DFT results

DFT-PBE predicts that the (100) surface of tetragonal WO3 (P4/ncc) (8.0 Å film) has an ionization potential (IP) of 8.56 eV.

DFT-PBE gives a neutral vacancy on the N sublattice (VN) (next to 4 Al) in Al2 Ga1 N3 (Cmc21, orthorhombic) (24 atoms per supercell) a mean radial displacement of the defect's first coordination shell (positive outward) of -0.018 Å and a largest atomic shift in the host crystal of 0.046 Å.

DFT-PBEsol predicts that rhombohedral nickel(II) sulfide has a formation energy from the elements of -0.48 eV atom⁻¹. As measured, NiS (R3m) has a formation enthalpy of -82 kJ/mol (millerite, 298.15 K).

DFT-PBEsol gives the (101) dinickel boride surface (I4/mcm, tetragonal) (4.8 Å thick) a vacuum work function of 5.07 eV.

DFT-PBEsol predicts that the (0001) hexagonal close-packed lutetium surface (10.7 Å thick) has a surface energy of 1.28 J/m².

DFT-r2SCAN predicts that Hf1 Si6 Ta2 (C222, orthorhombic) has an electronic DOS in a window of about ±0.2 eV centered on the Fermi energy of 0.196 states/eV per atom.

DFT-HSE06 predicts that the (11-20) ordered In0.6Al0.4P0.4As0.6 surface (R3m, rhombohedral) (6.2 Å thick) has an ionization potential (IP) of 5.69 eV.

DFT-PBE gives a neutral vacancy on the Pb sublattice (VPb) in matlockite PbFCl (24-atom supercell, referenced to the pure elements) (remark: doubtful) a formation energy E_f of 5.32 eV.

DFT-PBE predicts that the (010) surface of TiSe (Pnma) (5.1 Å film) has an electronic DOS in a window of about ±0.4 eV centered on the Fermi energy of 0.895 states/eV per atom.

DFT-r2SCAN predicts that L10 PdPt (P4/mmm, tetragonal) has a Drude ħω_p (rms average over x, y and z) of 7.639 eV, a Drude ħω_p (ab-plane component) of 7.790 eV, an intraband plasma frequency ωp (E ∥ c) of 7.327 eV, a (ρλ)_avg over directions of 4.319 10⁻¹⁶ Ω m², an ab-plane ρ × λ of 4.224 10⁻¹⁶ Ω m² and a (ρλ)_c of 4.520 10⁻¹⁶ Ω m².

MACE-MPA-0 (machine-learned potential) predicts that wurtzite gallium arsenide (P63mc, hexagonal) has a volume of 23.7 A^3/atom. Measurements on GaAs (F-43m) find a volume of 22.59 Å³/atom (diffraction).

DFT-PBE predicts that Al1 Cd1 In2 Ni4 Zr2 (Amm2, orthorhombic) (remark: doubtful: the average over energy may be far from the value at the Fermi level itself, and can even change the other way) has an electronic DOS in a window of about ±0.4 eV centered on the Fermi energy of 0.599 states/eV per atom.

DFT (LDA) gives the (110) surface of anatase TiO2 (I41/amd) (6.7 Å film) an ionization potential (IP) of 6.75 eV. In experiments on TiO2 (anatase, I41/amd), the ionisation energy is 7.3 eV (valence band maximum relative to vacuum).

DFT-HSE06 predicts that an ultrathin sheet of In1 S2 Sb3 Se4 (remark: doubtful) has an electron affinity of 4.40 eV.

DFT-PBEsol predicts that the (11-20) surface of TiP-type HfP (P63/mmc) (7.3 Å film) has an electronic DOS in a window of about ±0.2 eV centered on the Fermi energy of 0.547 states/eV per atom.

DFT-PBE predicts that the (11-20) Co1 Ni1 Si4 surface (R-3m, rhombohedral) (7.6 Å thick) has an average nearest-neighbor distance of 2.321 Å, an extent of the slab's atomic coordinates along the surface normal of 5.846 Å and a minimum distance between any two atoms of 2.294 Å.

r²SCAN+D3(BJ) gives an ultrathin sheet of S4 Se2 Zr3 (P-1, triclinic) (2-layer slab) an ionization potential (IP) of 6.45 eV.

PET-MAD-S 1.6 (machine-learned potential) predicts that Ti2ZrNbGe2Si6 (C222) has a bulk modulus B0 of 126 GPa.

DFT-PBEsol predicts that Mo1 Ta1 W12 (P-1, triclinic) has a polycrystalline longitudinal elastic wave velocity vl of 5.235 km s⁻¹, an aggregate shear-wave velocity VS of 2.822 km s⁻¹ and a Debye temperature from elastic wave velocities of 374.0 K.

PBE+rVV10L gives Sb substituting for Sn in TiSnS3Se (P3m1) (1 in 4) (remark: doubtful: the moment doesn't fit the electron count, so bands are partly filled on this k-mesh) a net magnetic moment of the simulation cell (spin only) of 0.556 Bohr magnetons and a maximum local spin moment of 0.070 Bohr magnetons.

HSE06@PBE predicts that a sheet of CdInAlS4 (remark: doubtful) has an ionization potential (IP) of 5.96 eV.

DFT-PBEsol predicts that Ca1 Ni1 P2 Zn1 (I-4m2, tetragonal) has an electronic DOS in a window of about ±0.2 eV centered on the Fermi energy of 0.453 states/eV per atom.

r²SCAN+D3(BJ) gives a Si dopant on a Ga site (SiGa) in beta-gallium selenide (P63/mmc, hexagonal) (1-in-16 replacement) (remark: doubtful) a substitution energy E_sub of 2.01 eV.

DFT-PBEsol predicts that an ultrathin sheet of ordered PtSe1.25S0.75 (remark: doubtful: the cell and its end members may not have kept one structure) has an alloy formation energy referenced to the corresponding PtS2 and PtSe2 sheets of 4.899 meV atom⁻¹.

DFT-PBEsol predicts that a Se dopant on a S site (SeS) in Co2 S4 Zn1 (I41/amd, tetragonal) (1-in-16 replacement) has a calculated width of the largest electronic gap close to EF of 0.440 eV and a calculated energy gap between occupied and unoccupied states of 0.440 eV.

DFT-r2SCAN predicts that the (010) titanium monosilicide surface (Cmmm, orthorhombic) (12.5 Å thick) has an electronic DOS in a window of about ±0.2 eV centered on the Fermi energy of 0.619 states/eV per atom.

DFT-r2SCAN gives a neutral vacancy on the N sublattice (VN) (next to 4 Nb and 2 Ti) in N4 Nb1 Ti3 (P4/mmm, tetragonal) (32-atom supercell, referenced to the pure elements) (remark: doubtful: it includes the strain energy of another functional's geometry) a formation energy E_f of 1.77 eV.

SevenNet-l3i5 (machine-learned potential) predicts that an ultrathin sheet of ordered SnSTe0.25Se0.75 (remark: doubtful: the cell and its end members may not have kept one structure) has an alloy formation energy referenced to the corresponding SnSSe and SnSTe sheets of 2.336 meV atom⁻¹.

DFT-PBEsol gives a Te dopant on a Cl site (TeCl) in rock-salt cesium chloride (1-in-16 replacement) a cell length a of 6.941 Å, an avg. dopant–NN distance (6 neighbors) of 3.637 Å and a change in cell volume per atom of 2.333 %.

DFT-PBEsol gives the (010) fergusonite yttrium niobate surface (C2/c, monoclinic) (5.5 Å thick) a calculated minimum direct band gap of 4.049 eV. Experimentally, bulk YNbO4 (C2/c) has a band gap of 4.4 eV (transmittance).

DFT-PBEsol predicts that the (110) Co1 Mn1 Sc1 V1 surface (P4mm, tetragonal) (4.1 Å thick) (remark: doubtful) has an average nearest-neighbor distance of 2.267 Å, an extent of the slab's atomic coordinates along the surface normal of 2.649 Å and a minimum distance between any two atoms of 2.112 Å.

DFT-r2SCAN gives the (010) As1 Ga1 In2 Sb2 surface (Cm, monoclinic) (6.7 Å thick) an electron affinity of 4.38 eV.